- Mg2BiBr in R-3m, No. 166: r2SCAN V/N 29 Å3/atom
- RhPdH4 in P4/mmm, No. 123: PBEsol phonon-limited resistivity along the most conductive direction at 300 K 20.25 uOhm cm, electrical resistivity anisotropy ratio (max/min) 1.04, ρ_ph(77 K) from Ziman's resistivity formula 3.31 uOhm cm, phonon-limited TCR at 300 K 0.47 % per K, Drude relaxation time at 300 K 8.4 fs, DFT-PBEsol intraband plasma frequency 5.30 eV
- Ca2CdUO6 in P21/c: HSE06 computed direct gap E_g^dir 3.78 eV
- GaGeTe in R-3m, No. 166: HSE06 computed band gap 0.9 eV
- Zr3O3N2 in Cmcm, No. 63: r2SCAN V/N 14 Å3/atom
- RbSn2I2F in P-3m1: r2SCAN+rVV10 density 4.49 g cm⁻³, energy relative to the most stable decomposition products 312 meV atom⁻¹, cohesion energy 2.95 eV/atom, D(E_F) 0.18 per eV per atom
- NaMg2InCl6 in P21/m: HSE06+D3 V/N 22 Å3/atom
- Li2PtIn in F-43m, No. 216: r2SCAN unscreened plasma frequency ω_p from the r²SCAN functional 7.21 eV, r2SCAN resistivity of a square wire of width 8 nm at 300 K 22.3 uOhm cm, ρ_ph(77 K) from Ziman's formula with r2SCAN 1.66 uOhm cm, phonon-limited temperature coefficient of resistivity α (r2SCAN, 300 K) 0.36 % per K, τ_Drude (300 K, r2SCAN) 10.5 fs, r2SCAN electrical resistivity anisotropy ratio (max/min) 1
- Na2LiTl2 in I4/mmm, No. 139: PBE net spin moment 0.0 Bohr magnetons per atom
- KCaP in P63/mmc: r2SCAN+rVV10 E_f -0.9 eV/atom
- NaPbP in R3m, No. 160: r2SCAN static ε_r 15
- TaSiAs in P4/nmm, No. 129: rev-vdW-DF2 V/N 16 Å3/atom [experimental value: volume 16.03 Å³/atom (diffraction)]
- Mg3Se8 in R-3, No. 148: r2SCAN V/N 24 Å3/atom
- ZnWO2Cl4 in Cm: r2SCAN+D4 electron DOS mass 7.32 mₑ, smallest vertical gap to the next band up among states near the conduction band edge 0.03 eV, electron effective mass in the lightest direction 0.91 mₑ, splitting between the lowest and next conduction bands at the conduction band minimum 0.14 eV, hole density-of-states effective mass 3.79 mₑ, minimum energy spacing between the highest and second-highest valence bands near the band edge 0.02 eV
- LaAu3Al2 in P6/mmm, No. 191: r2SCAN V/N 20 Å3/atom
- KAlO2 in Ima2, No. 46: r2SCAN net spin moment 0.0 Bohr magnetons per atom